First-principles data

Compound  Space group  Case  Method  Remark  Result  observed
CdSbP  C2, #5  (100) slab, 4.4 Å film  HISS  doubtful: it includes the strain energy of another functional's geometry  E_surf 0.4 J/m^2  -
ordered FeGe0.5Si0.5  P4/mmm, #123  (110) slab, 7.9 Å film  DFT-LDA  -  N(E) within ~0.2 eV of EF 0.889 states/eV per atom  -
Co3Al3Si  R-3m  Bi substituting for Si, 1 in 4  DFT (r2SCAN)  -  N(E) within ~0.4 eV of EF 0.390 states/eV per atom; spin polarisation of the electronic states near the Fermi level 12.47 %; largest atomic spin magnetic moment 0.636 μB  -
IrNi  I41/amd, #141  (001) slab, 5.6 Å film  DFT (r2SCAN)  -  N(E) within ~0.2 eV of EF 1.625 states/eV per atom  -
Ba2MgH6  Fm-3m, #225  (111) slab, 18.4 Å film  DFT (r2SCAN)  -  EA 0.8 eV  -
KO3Br  R3m  (11-20) surface, 11.9 Å film  HSE06@PBE  -  theoretical lowest direct bandgap 5.478 eV  -
Ti6CoCu  I4/mmm, #139  -  r2SCAN+rVV10  -  heat of formation -0.1 eV per atom  -
BaZn2Si2O7  Cmcm, #63  Sb_Si center, 1 in 4  DFT (PBEsol)  -  total spin magnetic moment of the cell 1 μB; largest atomic spin magnetic moment 0.208 μB  -
Sr2TeBr2  P-3m1, #164  (11-20) slab, 9.5 Å film  hybrid DFT (HSE06)  -  ionisation energy 5.6 eV  -
Ca3VN3  Cmcm, #63  Co_V center, 1 in 4  hybrid DFT (HSE06)  -  theoretical largest energy gap near the Fermi level 1.238 eV; theoretical gap between the highest occupied and lowest unoccupied levels 1.238 eV; total spin magnetic moment of the cell 2 μB; largest atomic spin magnetic moment 1.681 μB  -
PbSnO3  R-3, #148  (11-20) slab, 5.5 Å film  r2SCAN+rVV10  -  theoretical lowest direct bandgap 3.024 eV  bulk PbSnO3 (Fd-3m): band gap = 2.8 eV (powder, UV-vis diffuse reflectance)
Ag5Ga4  I4/mmm, #139  (110) slab, 7.0 Å film  GAM  -  WF 4.2 eV  -
MgB7  C2/m, #12  Sr_Mg center (2-fold site), 1 in 8  r2SCAN+SOC  doubtful: it includes the strain energy of another functional's geometry  substitutional energy -1.0 eV  -
K2SnSe3  P-1, #2  -  HSE06+SOC  -  theoretical largest energy gap near the Fermi level 2.659 eV; theoretical gap between the highest occupied and lowest unoccupied levels 2.659 eV  -
MgZn2Se2Te  P21, #4  -  revTPSS  -  theoretical largest energy gap near the Fermi level 1.305 eV; theoretical gap between the highest occupied and lowest unoccupied levels 1.305 eV  -
MgZn2S2Se  Imm2, #44  -  DFT (PBEsol)  -  heat of formation -0.9 eV per atom  -
Y2RuCo  -  (110)-cut slab, about 7 Å thick  PBEsol+DMFT  -  largest long-lived d-shell local moment in the paramagnetic state 0.931 μB; max. instantaneous d moment 1.576 μB; quasiparticle mass enhancement 1/Z 2.045  -
ZrBrCl  P21/m, #11  two-dimensional crystal, 1 layer  HSE06+BSE  -  binding energy of the lowest zero-momentum exciton 0.630 eV; first bright exciton energy EX 0.730 eV  -
Sc3GaO6  Cmc21, #36  V_O[0] center (site 3 of 4), 40-atom cell, from the pure elements  r2SCAN+D3(BJ)  -  formation energy E_f 6.7 eV  -
ordered ScSbSe0.5S2.5  Pm, #6  -  BEEF-vdW  -  average electron effective mass 0.88 m_e  -
Nb4Ru5Ni  C2/m, #12  -  DFT (r2SCAN)  -  minimum interatomic distance 2.583 Å  -
zeta′-Au5Sn  -  Re_Au center (next to 10 Au and 2 Sn), 1 in 20  MS1  doubtful: it includes the strain energy of another functional's geometry  substitutional energy 2.5 eV  -
LaAgS2O8  P-3m1, #164  -  DFT (PBEsol)  -  onset energy of strong light absorption (abs. coeff. 10/μm) 5.287 eV; 589 nm reflectivity 8.558 %; RI at 589 nm 1.827; extinction coefficient at 589 nm 0.000; RI at 193 nm 2.284; extinction coefficient at 193 nm 0.407  -
KNiRhCl6  P312, #149  -  DFT (r2SCAN)  -  length of lattice vector a 6.140 Å; lattice parameter c 7.036 Å  -
V4Rh  C2/m, #12  (010) slab, 8.3 Å film  SevenNet-l3i5 (machine-learned potential)  -  E_surf 2.2 J/m^2  -
LaSnO  P4/nmm  (100) surface, 6.1 Å film  DFT (PBEsol)  -  N(E) within ~0.2 eV of EF 0.189 states/eV per atom  -
Ag2Sn2Si3GeTe8  C2/m  -  SevenNet-l3i5 (machine-learned potential)  -  heat of formation 0.0 eV per atom  -
Y3PtAu2In3  P-62m, #189  (10-10) slab, 6.6 Å film  DFT-LDA  -  WF 3.5 eV  -
RbKCaH4  I4mm  (100) surface, 11.0 Å film  HSE12s  -  ionisation energy 4.7 eV  -
Au2Zn3  P-3m1, #164  -  hybrid DFT (HSE06)  -  theoretical energy band gap 0.0 eV  -
ThOI2  R3m, #160  two-dimensional crystal, 1 layer  HSE06+D3(BJ)  -  theoretical energy band gap 2.5 eV  -
La6ZrO12  R-3, #148  V_O[0] center (next to 1 Zr), 38-atom cell  hybrid DFT (HSE06)  -  N(E) within ~0.4 eV of EF 0.731 states/eV per atom  -